## (001)-oriented Sn4Pt surface in Ccce, 9.6 Å thick film
SevenNet-0 (machine-learned potential) results
specific surface energy: 0.34 J m-2

## LaCeH4 in R-3m, Sr_Ce center, Sr doping level: 25%
PBEsol results
M_tot per cell: 2.86 μB
maximum local spin moment: 0.774 μB
DOS within ~0.4 eV of E_F: 0.970 states/eV per atom
degree of spin polarisation around E_F: 58.53 %

## SnMg3Se4 in Pm-3m
MACE-MPA-0 (machine-learned potential) results
heat of formation: -0.97 eV/atom

## wurtzite GaP in P63mc, (10-10) surface, 13.4 Å film
PBE results
specific surface energy: 0.64 J m-2
experiment: GaP (F-43m): surface energy 2.6 J/m² (single crystal, (100) face, indentation bend fracture)

## Ru3AlZr2 in P-3m1
PBEsol results
c-axis unscreened plasma energy: 4.866 eV
⟨ρλ⟩ (orientational average): 16.27 10⁻¹⁶ Ω m²
product of resistivity and electron mean free path in the ab plane: 19.61 10⁻¹⁶ Ω m²
ρλ along the c-axis: 12.14 10⁻¹⁶ Ω m²
ν_H: 0.304
longitudinal wave velocity of the polycrystalline aggregate: 6.047 km s⁻¹

## (11-20)-oriented AlBN2 surface in R3m, 8.5 Å thick film
r2SCAN results
computed E_gap: 3.01 eV

## FeNiSi in Cmcm
PBE results
remark: not the ground state
DOS within ~0.4 eV of E_F: 0.787 states/eV per atom
degree of spin polarisation around E_F: -39.62 %
maximum local spin moment: 1.641 μB

## (10-10)-oriented PbMg5 surface in P-62m, 14.5 Å thick film
PBEsol results
vacuum work function: 3.50 eV

## TaSi2C3 in P3m1, neutral v_Ta center (site 1 of 2), vs. pure elements, 48 atoms/cell
PET-MAD-S 1.6 (machine-learned potential) results
formation enthalpy: 3.44 eV

## (010)-oriented TiHfC2 surface in Pmmn, 6.8 Å thick film
PBEsol results
DOS within ~0.2 eV of E_F: 0.180 states/eV per atom

## Al2Mg3O6 in R3m, neutral v_Mg center (site 2 of 3), vs. pure elements, 44 atoms/cell
RPBE results
remark: doubtful: it includes the strain energy of another functional's geometry
formation enthalpy: 7.91 eV

## SnPBr in Cm
PBEsol results
remark: doubtful
m_h* (harmonic average over directions): 0.311 m₀

## TiHfS2Se2 in Pm
PET-OMAD-S (machine-learned potential) results
remark: doubtful: it includes the strain energy of another functional's geometry
heat of formation: -1.34 eV/atom

## InGaSSe in P3m1, sheet, 2 layers
r2SCAN+D3(BJ) results
remark: doubtful
ionisation energy: 6.43 eV

## BP, (110) thin film, roughly 10 Å in thickness, outermost P sites occupied by Sb
r2SCAN results
vacuum work function: 4.03 eV

## Al2CuCo in P4/mmm
PBEsol results
DOS within ~0.2 eV of E_F: 0.437 states/eV per atom
avg. Fermi velocity v_F: 5.047 10⁵ m/s
degree of spin polarisation around E_F: 2.99 %
G_VRH: 71.13 GPa
E_VRH: 184.3 GPa
elastic stiffness constant C11: 205.3 GPa

## MoWSTe3 in P3m1, Nb_Mo center, site fraction 1/4
LDA results
remark: doubtful: it includes the strain energy of another functional's geometry
energy of substitution: -0.91 eV

## PtNa2O2 in Immm
HSE06@PBE results
computed minimum direct band gap: 3.301 eV

## ε-GaTe in P-6m2
rev-vdW-DF2 results
volume per atom: 30.7 Å3/atom
experiment: GaTe (C2/m): volume 29.94 Å³/atom (diffraction)

## (001)-oriented HfP surface in Fm-3m, 7.9 Å thick film
LDA results
DOS within ~0.2 eV of E_F: 0.455 states/eV per atom

## TlSe-type TlInS2 in I4/mcm, (100) surface, 15.5 Å film
r2SCAN results
computed minimum direct band gap: 1.387 eV
experiment: bulk TlInS2 (monoclinic layered, C2/c): smallest direct gap 2.28 eV (300 K, optical measurements)

## MoWSSe3 in P3m1, Sb_Mo center, site fraction 1/4
PBE+D3(BJ) results
M_tot per cell: 0.998 μB
maximum local spin moment: 0.227 μB

## Ga3InSe2S2 in P3m1, neutral S_In center, 32-atom simulation cell
PBEsol+D3(BJ) results
M_tot per cell: 1 μB
maximum local spin moment: 0.323 μB

## (10-10)-oriented LiNa2F3 surface in P-3m1, 11.0 Å thick film
WC results
ionisation energy: 6.28 eV

## wurtzite AlAs, neutral v_Al center, As-rich case, periodic cell with 36 atoms
PBEsol results
formation enthalpy: 3.07 eV

## orthorhombic tridymite (SiO2) in C222_1, (110)-oriented surface, 13.1 Å thick film
HSE06@PBE results
computed E_gap: 3.67 eV
experiment: bulk SiO2 (quartz, P3121): band gap 9.0 eV (approximate)

## HfSTe in P63mc, sheet, 2 layers
r2SCAN results
remark: doubtful
CBM depth below vacuum: 5.32 eV

## CuPt-ordered Ga2PAs in R3m
LDA results
computed minimum direct band gap: 0.890 eV
experiment: GaP0.5As0.5 (alloy, F-43m): smallest direct gap 2.04 eV (polycrystal, 1e+17 carriers per cm³, 300 K, electroreflectance)

## In2ZnS4 in I4_1/amd, neutral Zn_In center, 28-atom simulation cell
PBEsol results
remark: doubtful: the moment doesn't fit the electron count, so bands are partly filled on this k-mesh
M_tot per cell: 0.559 μB
maximum local spin moment: 0.050 μB

## MoW3Se4Te3S in Pm
HSEsol results
computed E_gap: 1.11 eV

## (010)-oriented Cu2GeSe3 surface in Cc, 6.0 Å thick film
r2SCAN+rVV10 results
vacuum work function: 5.33 eV

## Ge5SnN8 in Pm, neutral v_N center (site 5 of 8), 28-atom simulation cell
PBE results
remark: doubtful: the moment doesn't fit the electron count, so bands are partly filled on this k-mesh
M_tot per cell: 0.556 μB
maximum local spin moment: 0.040 μB